Calculated properties

| formula | symmetry | system | measured | functional | remark | result |
|---|---|---|---|---|---|---|
| HfNb₂TaC₄ | Pmmm | - | - | r2SCAN+D3(BJ)-ATM | - | mean atomic volume 11.4 Å³ per atom |
| Ag₃In | P6̄m2 | - | Ag3In (Pm-3m): volume 17.79 Å³/atom (diffraction) | DFT-r2SCAN | - | mean atomic volume 18.9 Å³ per atom |
| Rb₂HfBr₄I₂ | C2/m | - | - | AM05 | doubtful | effective mass of electrons 1.71 m_0 |
| YCo3B2 | P6/mmm | at 10 GPa | YCo3B2 (P6/mmm) at ambient pressure: volume 11.18 Å³/atom (diffraction) | TM | - | mean atomic volume 10.2 Å³ per atom |